When orthorhombic Ni3Ga2Ge (space group Imma) is calculated with DFT-r2SCAN, the density ρ is 7.77 g cm⁻³, the energy above the lowest-energy combination of other phases is -12 meV atom⁻¹, the energy of cohesion is 4.29 eV per atom and the DOS at E_F is 0.48 per eV per atom.
When B2SeS2 (space group I-42d) is calculated with r2SCAN+rVV10, the density ρ is 2.73 g cm⁻³, the energy above the lowest-energy combination of other phases is -10 meV atom⁻¹ and the energy of cohesion is 4.69 eV per atom.
When triclinic aluminum orthophosphate (space group P-1) is calculated with DFT-r2SCAN, the theoretical bandgap is 5.34 eV. In experiments on AlPO4 (phase not stated), the optical gap is 8.1 eV.
We ran DFT-r2SCAN on monoclinic SrCo2NbN3 (space group P2_1/c) and found that its density ρ is 5.84 g cm⁻³, its energy above the lowest-energy combination of other phases is 56 meV atom⁻¹, its energy of cohesion is 5.28 eV per atom and its DOS at E_F is 0.17 per eV per atom.
We ran r2SCAN+U on orthorhombic TiRu2O6 (space group Pnnm) and found that its maximum atomic magnetic moment μ_max is 0.94 μB, its saturation magnetisation μ_0M_s is 0.00 T and its magnetic energy difference ΔE = E_other − E_FM (lowest-energy other order) is -81.4 meV per magnetic atom.
We ran DFT-r2SCAN on monoclinic Cu2MoO3 (space group Cm) and found that its mean atomic volume is 11.3 Å^3/atom.
When monoclinic MgZn2Sb2As4 (space group C2/m) is calculated with r2SCAN+rVV10, the density ρ is 5.78 g cm⁻³, the energy of cohesion is 2.71 eV per atom and the DOS at E_F is 0.006 per eV per atom.
When LuFeCuGe2 (space group I-4m2) is calculated with DFT-PBEsol, the density ρ is 9.32 g cm⁻³, the energy above the lowest-energy combination of other phases is 94 meV atom⁻¹ and the DOS at E_F is 0.54 per eV per atom.
When orthorhombic MnCo2Ga8 (space group Cmmm) is calculated with DFT-r2SCAN, the energy lowering from the most stable collinear to a spiral spin structure is 0.0 meV per magnetic atom, the spin-spiral turn angle between the closest neighbors that turn, measured from collinear alignment is 0.00 ° and the magnitude of the spin-spiral wave vector q is 0 ° per nm.
When rhombohedral HfSnSe3 (space group R-3) is calculated with rev-vdW-DF2, the ΔE_f is -0.89 eV per atom.
We ran DFT-HSE06 on triclinic K8SrCaW4ReO20(AsO4) (space group P1) and found that its mean atomic volume is 17.0 Å^3/atom.
When the (101) surface plane of tetragonal dichromium boride (space group I4/mcm) (spin-paired calculation) is calculated with DFT-r2SCAN, the workfunction is 4.25 eV. In the lab, Cr2B (Fddd) shows a work function of 2.46 eV (extrapolated to 0 K from linear high-temperature dependence).
We ran DFT-r2SCAN on the (101) surface plane of tetragonal Sc5Co2Pd4Sn2Sb3 (space group I-4m2) and found that its surface formation energy is 1.44 J/m2.
We ran DFT-r2SCAN on orthorhombic Ga5Ge2 (space group Aea2) and found that its mean atomic volume is 23.8 Å^3/atom.
We ran DFT-HSE06 on monoclinic Cu16Fe6O17 (space group C2) and found that its ΔE_f is -0.93 eV per atom.
We ran DFT-r2SCAN on YBO3 (space group R-3c) and found that its ΔE_f is -3.35 eV per atom.
We ran DFT-r2SCAN on orthorhombic VFeAl (space group Imma) and found that its bulk modulus B is 116 GPa.
We ran r2SCAN+DMFT at 600 K with a fixed double counting, paramagnetic on tau-MnAl (space group P4/mmm) (double counting: fixed, bands: r2scan, kelvin: 600) and found that its DMFT-calculated electronic gap of the paramagnet is 0.0 eV, its max. long-lived local moment m_z (DMFT, PM phase) is 2.36 μB and its maximum instantaneous local moment along a single axis (DMFT) is 2.82 μB.
When MoMnCo2 (space group F-43m) is calculated with DFT-r2SCAN, the mean atomic volume is 12.6 Å^3/atom.
When CoSnF4 (space group P21/c) is calculated with r2SCAN+U+rVV10, the mean atomic volume is 13.8 Å^3/atom.
When monoclinic Tl2Hg3Te4 (space group P2_1) is calculated with r2SCAN+rVV10, the mean atomic volume is 32.2 Å^3/atom. When Tl2Hg3Te4 (C2/c) is measured, the volume is 31.42 Å³/atom (293 K, diffraction).
When cubic YB3C3 (space group Pm-3n) is calculated with DFT-r2SCAN, the G-modulus is 186 GPa and the E is 451 GPa.
When CoF3 (space group I41/a) is calculated with r2SCAN+U, the max. AM spin splitting is 0.27 eV, the average altermagnetic spin splitting is 0.057 eV and the energy by which the lowest altermagnetic ordering is favored over its best non-AM competitor is 7.5 meV per magnetic atom.
We ran DFT-r2SCAN on tetragonal Pd8Sb (space group I4/mmm) and found that its magnetic moment is 0.00 Bohr magnetons per atom.
We ran DFT-r2SCAN on the (100) surface plane of orthorhombic RbAlSiTe4 (space group I222) and found that its surface formation energy is 0.11 J/m2.
When orthorhombic AlMo4N5 (space group Cmcm) is calculated with DFT-r2SCAN, the ΔE_f is -0.46 eV per atom.
We ran DFT-r2SCAN on Nb3Co5B2 (space group P4/mbm) and found that its ΔE_f is -0.31 eV per atom.
When monoclinic SnVO3F (space group P2_1/c) is calculated with r2SCAN+rVV10, the mean atomic volume is 11.4 Å^3/atom.
We ran DFT-r2SCAN on hexagonal Mn3Bi (space group P6_3/mmc) and found that its ΔE_f is 0.16 eV per atom.
When Ti5Mn4 (space group P-3m1) (double counting: fixed, bands: pbesol, kelvin: 600) is calculated with PBEsol+DMFT at 600 K with a fixed double counting, paramagnetic, the DMFT-calculated electronic gap of the paramagnet is 0.0 eV, the correlation-induced mass enhancement calculated with DMFT is 1.60, the γ_DMFT per f.u. is 58.3 mJ/(mol K²), the max. long-lived local moment m_z (DMFT, PM phase) is 1.00 μB and the maximum instantaneous local moment along a single axis (DMFT) is 2.31 μB.
When orthorhombic MgCd2FeSn2O8 (space group Pmc2_1) is calculated with r2SCAN+U, the ΔE_f is -1.83 eV per atom.
When rhombohedral Co3Cu5 (space group R-3m) is calculated with DFT-r2SCAN, the mean atomic volume is 11.2 Å^3/atom.